Task: estimate the HSE06 hybrid DFT result for Ba₆Rh₂PBr₃ (space group C2/m, No. 12).
Answer: calculated minimum direct band gap 1.20 eV and calculated energy gap including spin-orbit interaction 1.20 eV

Task: estimate the HSE06 hybrid DFT result for K₃Gd(C₂O₄)₃·3H₂O (space group P-1, No. 2).
Answer: calculated minimum direct band gap 4.94 eV

Task: estimate the r2SCAN+rVV10 result for RbHgI (space group P4/nmm, No. 129).
Answer: calculated minimum direct band gap 2.70 eV and calculated energy gap including spin-orbit interaction 1.70 eV

Q: What does HSE06 hybrid DFT give for ReTeS (space group F-43m, No. 216)?
A: The calculated minimum direct band gap is 1.16 eV, the calculated energy gap including spin-orbit interaction is 0.43 eV and the calculated smallest same-k valence-to-conduction gap with SOC is 0.85 eV.

Q: What does HSE06 hybrid DFT give for LiEuF₃ (space group Pm-3m, No. 221)?
A: The calculated minimum direct band gap is 3.53 eV.

Q: What does HSE06 hybrid DFT give for NaGaHfCl₆ (space group P-31c, No. 163)?
A: The calculated minimum direct band gap is 3.90 eV, the calculated energy gap including spin-orbit interaction is 3.58 eV and the calculated smallest same-k valence-to-conduction gap with SOC is 3.84 eV.

Task: estimate the r2SCAN meta-GGA result for Ca₂AgWO₆ (space group P1, No. 1).
Answer: calculated minimum direct band gap 0.76 eV and calculated energy gap including spin-orbit interaction 0.65 eV

Q: What does HSE06 hybrid DFT give for Bi2NiOsO8 (space group P-1)?
A: The calculated minimum direct band gap is 0.19 eV.

Task: estimate the HSE06 hybrid DFT result for MgTiW(PO₄)₃ (space group Cc, No. 9).
Answer: calculated minimum direct band gap 1.77 eV

Q: What does HSE06 hybrid DFT give for Li₂NpPuF₈ (space group I-4, No. 82)?
A: The calculated minimum direct band gap is 3.70 eV.

Q: What does HSE06 hybrid DFT give for Y₂(CO₃)₃ (space group I2₁3, No. 199)?
A: The calculated minimum direct band gap is 7.79 eV and the calculated energy gap including spin-orbit interaction is 7.72 eV.

Task: estimate the HSE06 hybrid DFT result for KLi₄AlO₄ (space group P2₁/c, No. 14).
Answer: calculated minimum direct band gap 5.86 eV and calculated energy gap including spin-orbit interaction 5.86 eV

Task: estimate the r2SCAN+rVV10 result for Na₂LiIBr₆ (space group P1, No. 1).
Answer: calculated minimum direct band gap 1.77 eV and calculated energy gap including spin-orbit interaction 1.63 eV

Q: What does r2SCAN+rVV10 give for C₆H₁₀CuN₈O₆ (space group P-1, No. 2)?
A: The calculated minimum direct band gap is 3.08 eV.

Q: What does HSE06 hybrid DFT give for Ti₃O₅F (space group P-1, No. 2)?
A: The calculated minimum direct band gap is 1.63 eV.

Task: estimate the GW (G₀W₀@r2SCAN) result for Na₄IrO₄ (space group I4/m, No. 87).
Answer: calculated minimum direct band gap 2.79 eV, quasiparticle renormalization factor Z at the VBM 0.72 and Z_CBM 0.72

Task: estimate the HSE06 hybrid DFT result for Se3S2 (space group Cc).
Answer: calculated minimum direct band gap 2.57 eV and calculated energy gap including spin-orbit interaction 2.37 eV

Task: estimate the GW (G₀W₀@r2SCAN) result for K₄BeP₂ (space group R-3m, No. 166).
Answer: calculated minimum direct band gap 2.52 eV, quasiparticle renormalization factor Z at the VBM 0.74 and Z_CBM 0.80

Q: What does HSE06 hybrid DFT give for Zr(HPO₄)₂ (space group I4₁cd, No. 110)?
A: The calculated minimum direct band gap is 6.44 eV and the calculated energy gap including spin-orbit interaction is 6.41 eV.

Task: estimate the GW (G₀W₀@r2SCAN) result for YF3 (space group P63/m).
Answer: calculated minimum direct band gap 12.74 eV, quasiparticle renormalization factor Z at the VBM 0.81, Z_CBM 0.89, calculated energy gap including spin-orbit interaction 12.56 eV and calculated smallest same-k valence-to-conduction gap with SOC 12.71 eV

Task: estimate the HSE06 hybrid DFT result for A-type Lu2O3 (space group P-3m1).
Answer: calculated minimum direct band gap 5.53 eV and calculated energy gap including spin-orbit interaction 5.46 eV
Experiment gives Lu2O3 (Ia-3) a band gap of 5.5 eV (optical edge).

Q: What does HSE06 hybrid DFT give for RhAsO₄ (space group Cmmm, No. 65)?
A: The calculated minimum direct band gap is 0.73 eV, the calculated energy gap including spin-orbit interaction is 0.86 eV and the calculated smallest same-k valence-to-conduction gap with SOC is 0.86 eV.

Q: What does HSE06 hybrid DFT give for Cs₂TlIF₂ (space group P4/mmm, No. 123)?
A: The calculated minimum direct band gap is 2.78 eV, the calculated energy gap including spin-orbit interaction is 2.56 eV and the calculated smallest same-k valence-to-conduction gap with SOC is 2.56 eV.

Task: estimate the HSE06 hybrid DFT result for Ra₂LaCu₂TaO₈ (space group P4/mmm, No. 123).
Answer: calculated minimum direct band gap 3.04 eV and calculated energy gap including spin-orbit interaction 2.52 eV